Computed values

PBE predicts that B2 TiZn (Pm-3m) has a mean atomic volume of 15.5 Å³/atom.
rigid-ion Morse (force field) gives TiO2 (P3121) a mean atomic volume of 19.2 Å³/atom. Experimentally, TiO2 (P42/mnm) has a volume of 10.41 Å³/atom (diffraction).
PET-MAD-S 1.6+D3(BJ) (machine-learned potential) predicts that InGa$_2$N$_3$ (Cm) has a mean atomic volume of 12.6 Å³/atom.
PBEsol predicts that hexagonal CsCdBr$_3$ (+0.5% uniaxial strain along [0001]) has a mean atomic volume of 33.8 Å³/atom. In the lab, unstrained CsCdBr3 (P63mc) shows a volume of 34.87 Å³/atom (293 K, diffraction).
revPBE gives ZrAgZnC$_2$ (I$\bar{4}$m2) (-2.4% biaxial strain in the (001) plane) a mean atomic volume of 18.9 Å³/atom.
PBEsol gives δ′-NbN (P63/mmc) (+1.6% biaxial strain in the (0001) plane) a mean atomic volume of 10.7 Å³/atom. In the lab, unstrained NbN (P63/mmc) shows a volume of 10.55 Å³/atom (diffraction).
PBE gives Na$_2$TaNbO$_6$ (R3) (-3% biaxial strain in the (0001) plane) a mean atomic volume of 11.8 Å³/atom.
PET-OMAD-S (machine-learned potential) predicts that Cd$_2$Zn$_6$S$_6$TeSe (Pm) has a mean atomic volume of 22.0 Å³/atom.